With r2SCAN, we obtain for scandium disilicate (space group P$\bar{1}$) a volume of 10.9 A^3/atom. Measurements on Sc2Si2O7 (C2/m) find a volume of 11.47 Å³/atom (diffraction). With r²SCAN+rVV10, we obtain for Ti4PbC3 (space group P63/mmc) a volume of 12.7 A^3/atom. With r2SCAN, we obtain for Ca$_{7}$Hf$_{12}$O$_{32}$Sn (space group Cm) a volume of 14.2 A^3/atom. Calculations on ilmenite-type ZnSnO3 (space group R-3) with optB86b-vdW yield a volume of 11.6 A^3/atom. With r2SCAN, we obtain for C$_{6}$TaV$_{5}$ (space group C2/m) a volume of 9.3 A^3/atom. With r²SCANh, we obtain for Al$_{7}$InLa$_{7}$O$_{24}$Sb (space group P1) a volume of 11.3 A^3/atom. With r²SCANh, we obtain for ordered Ti$_{3}$Sn$_{0.75}$Si$_{0.25}$O$_{8}$ (space group C2) a volume of 10.3 A^3/atom. With r2SCAN, we obtain for Ru16AgSi15 (space group Fm-3m) a volume of 12.5 A^3/atom. With r2SCAN, we obtain for Ni$_{7}$Rh$_{3}$ (space group C2/m) a volume of 11.7 A^3/atom. Calculations on 2Ha-tantalum diselenide with r²SCAN+rVV10 yield a volume of 22.5 A^3/atom. As measured, TaSe2 (P63/mmc) has a volume of 21.58 Å³/atom (diffraction). With r2SCAN, we obtain for Co$_{6}$Fe (space group C2/m) a volume of 11.1 A^3/atom. With r²SCAN+rVV10, we obtain for Sr2HfS4 (space group Pbca) (no spin) a volume of 25.6 A^3/atom. Calculations on Fe2TiAl (space group Fm-3m) with r2SCAN yield a volume of 12.1 A^3/atom. Calculations on Mg$_{26}$PbSe$_{27}$ (space group Fm$\bar{3}$m) with r²SCANh yield a volume of 20.8 A^3/atom. Calculations on Cs2TeSe4 (space group C2/m) with r²SCAN+rVV10 yield a volume of 35.1 A^3/atom. Calculations on ordered In$_{0.75}$Al$_{0.25}$P (space group P$\bar{4}$3m) with HSEsol yield a volume of 23.7 A^3/atom. With r²SCANh, we obtain for ordered Ba$_{0.875}$Ca$_{0.125}$PtTeO$_{6}$ (space group P312) a volume of 15.1 A^3/atom. With r²SCAN+rVV10, we obtain for BiCuTe$_{2}$ (space group Pnma) a volume of 30.0 A^3/atom. Calculations on ordered Ba$_{0.9375}$Sr$_{0.0625}$Hf$_{0.25}$Ti$_{0.75}$O$_{3}$ (space group R3m) with HSE06 yield a volume of 13.3 A^3/atom. With r²SCAN+rVV10, we obtain for CrNb$_{3}$Se$_{10}$ (space group Cm) a volume of 22.4 A^3/atom. Calculations on AlCaNaO$_{7}$Si$_{2}$ (space group Cmm2) with r2SCAN yield a volume of 12.2 A^3/atom. Calculations on CdInSbTe (space group R3m) with r²SCAN+rVV10 yield a volume of 34.7 A^3/atom. With r2SCAN, we obtain for BiHfRu (space group F$\bar{4}$3m) a volume of 21.8 A^3/atom. Calculations on indium phosphide with r2SCAN yield a volume of 25.7 A^3/atom. In the lab, it shows a volume of 25.41 Å³/atom (diffraction).